Crystal, Space group, System, Functional, Remark, Result, measured
Bi2CN2O2, "P6_3/mmc, hexagonal", -, DD-r2SCANH, -, calculated direct band gap 3.476 eV, -
Ga3AlBSb5, "R3m, rhombohedral", -, DFT (LDA), -, DOS near EF (about ±0.2 eV) 0.034 states/eV per atom, -
Hf2ZrVO8, P-42m, -, mBEEF, -, magnetic moment per atom 0.08 Bohr magnetons per atom, -
RbHfBr3, P63/mmc, -, rev-vdW-DF2, doubtful: it includes the strain energy of another functional's geometry, formation energy -1.48 eV per atom, -
CaSrP2Te3Se3, "P1, triclinic", -, PET-MAD-S 1.6+D3(BJ) (machine-learned potential), -, bulk elastic modulus 25 GPa, -
RhRu7, "Fm-3m, cubic", -, r2SCAN+rVV10, -, formation energy 0.10 eV per atom, -
Cs3AlF6, "Fm-3m, cubic", -, PET-MAD-S 1.6 (machine-learned potential), -, formation energy -3.43 eV per atom, -
FeCoSi, P63/mmc, -, EV93, -, magnetic moment per atom 0.80 Bohr magnetons per atom, -
PtNiAl2, "Fm-3m, cubic", -, MN15-L, -, calculated band gap 0.00 eV, -
LiCa2AgCl6, "R3, rhombohedral", at a pressure of 1.5 GPa, N12, -, median energy of optical transitions 9.168 eV, -
Sc3PtZn2, P-3m1, -, PET-OMat-S (machine-learned potential), -, volume per atom 18.4 Å³/atom, -
Cr3Si-type Mo3Si, -, -, revTPSS, doubtful, DOS near EF (about ±0.2 eV) 0.490 states/eV per atom, -
Ru5Co3PtNi, "P4mm, tetragonal", -, MACE-MPA-0 (machine-learned potential), -, softest optical mode frequency at q = 0 (negative if unstable) 61.62 cm-1, -
TiRhCoCu, "F-43m, cubic", -, DFT-r2SCAN, -, elastic stiffness coefficient c12 167.4 GPa; elastic stiffness coefficient c44 101.3 GPa; largest local magnetic moment (spin contribution) 1.304 μ_B; Poisson's ratio from the Hill-averaged bulk and shear moduli 0.362, -
LaAu, "P6_3/mmc, hexagonal", -, BEEF-vdW, -, formation energy -0.71 eV per atom, -
Cl, "Cmce, orthorhombic", -, PET-OMat-S+D3(BJ) (machine-learned potential), without LO-TO splitting, maximum zone-center phonon frequency (no LO-TO splitting) 475 cm-1, highest zone-centre phonon 539 cm⁻¹ (Raman spectroscopy)
HfSn2Se6, "C2/m, monoclinic", -, r2SCAN+D3(BJ), -, calculated band gap 0.36 eV, -
Si2H8NO2P, "P2_1/c, monoclinic", -, rVV10, without LO-TO splitting, maximum zone-center phonon frequency (no LO-TO splitting) 2974 cm-1, -
Sc6IrCo5, "Cmmm, orthorhombic", +3% axial strain in the [001] direction, DFT-r2SCAN, doubtful, energy difference ΔE with respect to the unstrained lattice 7.436 meV atom⁻¹; uniaxial normal stress (compression negative) 4.917 GPa, -
Ru2Ge3, R-3c, +1% biaxial strain in the (10-10) plane, DFT-HSE06, -, volume per atom 16.9 Å³/atom, unstrained Ru2Ge3 (Pbcn): volume 14.68 Å³/atom (diffraction)
TiPt2SSe5, P3m1, +1% biaxial strain in the (0001) plane, r2SCAN+D3(BJ), -, DOS near EF (about ±0.2 eV) 0.155 states/eV per atom; energy difference ΔE with respect to the unstrained lattice 2.140 meV atom⁻¹; half-trace of the in-plane stress tensor (compression negative) 1.611 GPa, -
Cu2Al9, P21/c, -, SevenNet-0 (machine-learned potential), -, bulk elastic modulus 80 GPa, -
HfPt2Se3Te3, P3m1, -, rev-vdW-DF2, -, DOS near EF (about ±0.2 eV) 0.283 states/eV per atom, -
sphalerite ZnTe, -, "[110], [001] shear strain component = +1.2%", r2SCAN+SOC, -, calculated direct band gap 1.417 eV, "unstrained ZnTe (cubic, F-43m): band gap 2.26 eV (300 K)"